crystal & symmetry & system & theory & result & experimental value \\
\hline
Mg2Ni3Si & R-3m & - & PBEsol+DMFT & largest long-lived d-shell local moment in the paramagnetic state 0.044 Bohr magnetons; maximum equal-time d-shell moment 0.927 Bohr magnetons; QP mass enhancement 1.222 & - \\
hexagonal TaW$_{3}$Se$_{8}$ (tantalum tungsten selenide) & P$\bar{6}$m2 & -1% [11$\bar{2}$0] uniaxial strain & r2SCAN+D3(BJ) & density of states within about 0.4 eV of the Fermi energy 0.202 states/eV per atom; total energy per atom referenced to zero strain 1.241 meV/atom; uniaxial stress (tension positive) -1.863 GPa & - \\
zinc blende HgS & - & +2.4% [110] uniaxial strain & r²SCAN & average volume per atom 26.3 Å^3/atom & unstrained HgS (F-43m): volume = 25.05 Å³/atom (diffraction) \\
Ta5Fe & P4/mmm & - & PBEsol+SOC & total magnetic moment per atom 0.07 μB/atom & - \\
tetragonal Ti-Pt-Al compound TiPtAl$_{2}$ & P4/mmm & - & PBEsol & elastic stiffness coefficient c$_{13}$ 134.9 GPa; elastic stiffness coefficient c$_{33}$ 179.4 GPa; elastic stiffness coefficient c$_{44}$ 112.0 GPa; Poisson's ratio (Hill) 0.317; polycrystalline P-wave velocity 5.344 km/s; isotropic aggregate V$_{S}$ 2.768 km/s & - \\
hexagonal BaHgSi (barium mercury silicide) & P6$_{3}$/mmc & - & r²SCAN & elastic stiffness coefficient c$_{33}$ 65.03 GPa; elastic stiffness coefficient c$_{44}$ 28.26 GPa; Poisson's ratio (Hill) 0.230; polycrystalline P-wave velocity 3.571 km/s; isotropic aggregate V$_{S}$ 2.116 km/s; θ$_{D}$ from elastic constants 225.3 K & - \\
infinite-layer SrCuO2 & P4/mmm & -1.2% biaxial strain in the (100) plane & PBEsol+DMFT & largest long-lived d-shell local moment in the paramagnetic state 0.153 Bohr magnetons; maximum equal-time d-shell moment 0.749 Bohr magnetons; QP mass enhancement 1.566 & - \\
tetragonal CaRhCoP$_{2}$ (calcium rhodium cobalt phosphide) & I$\bar{4}$m2 & +1.5% (100) biaxial strain & PBEsol & average volume per atom 14.8 Å^3/atom & - \\
orthorhombic Ti$_{2}$MoN$_{3}$ (titanium molybdenum nitride) & Immm & external pressure of 3 GPa & LDA & density of states within about 0.2 eV of the Fermi energy 0.442 states/eV per atom & - \\
orthorhombic V-Cu compound VCu$_{5}$ & Cmmm & - & r²SCAN & total magnetic moment per atom 0.45 μB/atom & - \\
defect chalcopyrite CdAl2S4 & I-4 & - & LDA & CBM effective mass 0.27 mₑ & - \\
triclinic CuMnO$_{2}$ (copper manganese oxide) & P$\bar{1}$ & +1% [100] uniaxial strain & PBEsol & CBM effective mass 0.91 mₑ & - \\
MoPt2 & Immm & at 8 GPa & PBEsol & density of states within about 0.2 eV of the Fermi energy 0.581 states/eV per atom; avg. Fermi velocity v$_{F}$ 5.583 10⁵ m/s & - \\
triclinic Ta-Nb compound Ta$_{4}$Nb$_{7}$ & P$\bar{1}$ & -1.5% biaxial strain in (001), no Poisson relaxation & PET-MAD-S 1.6 (machine-learned potential) & total energy per atom referenced to zero strain 6.245 meV/atom; average in-plane stress (tensile positive) -3.702 GPa & - \\
cubic Cd$_{3}$PbSe$_{4}$ (cadmium lead selenide) & Pm$\bar{3}$m & - & r²SCAN & average volume per atom 24.6 Å^3/atom & - \\
K3AlF6 & Fm-3m & -1% biaxial strain in the (001) plane & evGW@r2SCAN & calculated minimum direct band gap 11.94 eV & - \\
Cr3Al4 & I4/mmm & -1.6% biaxial strain in the (001) plane & PET-OMat-S (machine-learned potential) & average volume per atom 13.4 Å^3/atom & - \\
trigonal Sr$_{3}$Sc$_{2}$HfO$_{9}$ (strontium scandium hafnium oxide) & P$\bar{3}$m1 & - & r²SCAN & average volume per atom 13.9 Å^3/atom & - \\
Ni2Te & Cmcm & - & HSE06 & density of states within about 0.2 eV of the Fermi energy 0.549 states/eV per atom & - \\
orthorhombic Nb-Co-Ni-Cu compound NbCoNiCu & Pmmm & - & HSE06 & bulk modulus B 211 GPa & - \\
triclinic C$_{34}$H$_{42}$N$_{6}$NiS$_{4}$ & P$\bar{1}$ & - & r2SCAN+D3(BJ) & lowest zone-center optical phonon frequency (negative if imaginary) 29.74 1/cm & - \\
anhydrous copper nitroprusside (CuFeC$_{5}$N$_{6}$O) & - & - & PET-OMat-S (machine-learned potential) & average volume per atom 20.0 Å^3/atom & - \\
orthorhombic C$_{2}$H$_{6}$Br$_{5}$SeTa & Cmc2$_{1}$ & +1.6% (100) biaxial strain & optB88-vdW & harmonic average of the effective mass of holes over crystal directions 2.694 mₑ & - \\
triclinic C$_{20}$H$_{14}$N$_{2}$ & P$\bar{1}$ & - & PET-OMat-S+D3(BJ) (machine-learned potential) & average volume per atom 9.3 Å^3/atom & volume = 9.23 Å³/atom (293 K, diffraction) \\
monoclinic Cu$_{2}$Te (copper telluride) & P2$_{1}$/c & - & r2SCAN+D3(BJ) & ΔE$_{f}$ 0.02 eV per atom & Cu2Te (phase not stated): formation enthalpy = -10 kcal/mol, or -0.145 eV/atom (298 K) \\
trigonal CuPbF$_{6}$ (copper lead fluoride) & P$\bar{3}$ & - & LDA & density of states within about 0.4 eV of the Fermi energy 0.275 states/eV per atom; spin polarization near the Fermi level -32.14 %; largest on-site spin moment 0.602 Bohr magnetons & - \\
orthorhombic PbSrCu$_{2}$Lu$_{2}$S$_{6}$ & Amm2 & -0.75% [100] uniaxial strain & PBEsol & average volume per atom 20.1 Å^3/atom & - \\
rhombohedral La$_{2}$MgSiO$_{6}$ & R$\bar{3}$ & -3.6% (0001) biaxial strain & SCAN & CBM effective mass 0.59 mₑ & - \\
tetragonal Ba$_{2}$Ca$_{4}$TiO$_{8}$ (barium calcium titanium oxide) & I4/mmm & - & r²SCAN & median of the energy distribution of optical transitions 8.401 eV & - \\
rhombohedral ordered Cd$_{0.375}$Mg$_{0.625}$Se$_{0.5}$Te$_{0.5}$ & R3m & - & HSE06 & calculated minimum direct band gap 1.579 eV & - \\
rhombohedral ordered Zr$_{0.25}$Ti$_{0.75}$Te$_{2}$ & R$\bar{3}$m & - & HSE06+D3(BJ) & Voigt–Reuss–Hill shear modulus 21.10 GPa; Young's modulus (Voigt–Reuss–Hill average) 53.09 GPa; elastic stiffness coefficient c$_{11}$ 82.52 GPa; elastic stiffness coefficient c$_{12}$ 18.91 GPa; elastic stiffness coefficient c$_{13}$ 16.96 GPa; elastic stiffness coefficient c$_{33}$ 61.56 GPa & - \\
2H-InAs & - & +2.25% [0001]/[1$\bar{1}$00] shear strain & HSE06 & calculated minimum direct band gap 0.441 eV; total energy per atom referenced to zero strain 1.222 meV/atom; shearing stress 0.612 GPa & InAs (wurtzite, P63mc): band gap = 0.48 eV (nanostructure, 10 K, polarized photocurrent spectroscopy) \\